PBEsol run on GeHfTa (P4/nmm) finished: calculated bandgap energy = 0.00 eV
HSE06 run on layered LiO2Rh (11-20), 6.1 Å film finished: calculated bandgap energy = 1.25 eV
HSE12s run on BFe3 (010) (Pnma), 9.8 Å film finished: calculated bandgap energy = 0.00 eV
HSE06 run on La2AsSb (P63/mmc) finished: calculated bandgap energy = 0.00 eV
PBEsol run on Cd2HgS2Se (100) (Cmc2_1), 12.6 Å film finished: calculated bandgap energy = 1.08 eV
HSEsol run on TiTa6Nb2 (P-3m1), (11-20) surface, 9.2 Å film finished: calculated bandgap energy = 0.00 eV
N12-SX run on AsSc, slab cut parallel to the (001) plane, about 14 Å thick, with Ti for the outermost Sc finished: calculated bandgap energy = 0.00 eV
HSE06 run on orthorhombic AgGaS2 (010), 7.9 Å film finished: calculated bandgap energy = 2.86 eV [experimental value: AgGaS2 (Pna21): band gap = 2.7 eV (nanostructure, 295 K, optical absorption)]
WC run on HfFeB4 (Cmmm), (010) surface, 9.0 Å film finished: calculated bandgap energy = 0.00 eV
HSE06 run on Ac2S2Te (P-3m1), (10-11) surface, 11.1 Å film finished: calculated bandgap energy = 1.66 eV
HSE12s run on TiCl3 (C2/c) (remark: doubtful: the cells may differ in a second way, such as a distortion that only some of them made, so their differences needn't come from the stated change) finished: calculated bandgap energy = 2.69 eV
HSE03 run on Al2Sc3Zn4 (001) (C2/m), 7.3 Å film finished: calculated bandgap energy = 0.00 eV
rev-vdW-DF2 run on LaPt (Fm-3m) finished: calculated bandgap energy = 0.00 eV [experimental value: LaPt (Cmcm): band gap = 0 eV (a metal, no gap)]
r2SCAN+rVV10 run on FeGeNb (010) (Pnma), 9.5 Å film finished: calculated bandgap energy = 0.00 eV
HSE06 run on Hf8Sn (100) (I4/mmm), 14.2 Å film finished: calculated bandgap energy = 0.00 eV
PBEsol run on Hf3Si2 (100) (P4/mbm), 17.4 Å film finished: calculated bandgap energy = 0.00 eV
HSE06 run on MoO6TaV (100) (P-42_1m), 7.1 Å film finished: calculated bandgap energy = 1.27 eV
MS-PBEl run on LiLuTe2 (11-20) (R-3m), 10.5 Å film finished: calculated bandgap energy = 1.21 eV
SCAN+rVV10 run on Sc4Y4As4Bi3Sb (R3m) finished: calculated bandgap energy = 0.00 eV
HSE06 run on InLa2Pd6 (10-11) (P-3m1), 11.6 Å film finished: calculated bandgap energy = 0.00 eV
TPSS run on Hf2Fe2IrRhIn2 (P-4m2) finished: calculated bandgap energy = 0.00 eV
HSE06 run on ordered Sn0.4Ge0.6Se0.8Te0.2 (Cm) finished: calculated bandgap energy = 0.46 eV
LDA run on potarite (HgPd) finished: calculated bandgap energy = 0.00 eV
r2SCAN+rVV10 run on FeZn (110) (P4/mmm), 10.7 Å film finished: calculated bandgap energy = 0.00 eV
GW (G0W0 from PBEsol) run on InP (110), 14.5 Å film finished: calculated bandgap energy = 1.63 eV [experimental value: bulk InP (F-43m): band gap = 1.42 eV]
MVS run on AuCuZn2 (Pmmn) finished: calculated bandgap energy = 0.00 eV
HSE06@PBE run on ordered GaSe0.5S0.5 (P-3m1) finished: calculated bandgap energy = 2.10 eV
BEEF-vdW run on Cd2La6Ru6Zn (Immm) finished: calculated bandgap energy = 0.00 eV
HISS run on Zr5Te4 (I4/m) finished: calculated bandgap energy = 0.00 eV
TASK run on Ca2SnTe3 (P-3m1) finished: calculated bandgap energy = 2.24 eV
HSEsol run on Al2Au3 (100) (Pnma), 17.9 Å film finished: calculated bandgap energy = 0.00 eV
HSEsol run on BrOSc (Pmmn) finished: calculated bandgap energy = 4.74 eV